Benchmark for MnSO3 (P21/c)

Volume
- calculated, r2SCAN+U: 13.54 Å³/atom
- measured: 13.38 Å³/atom (diffraction)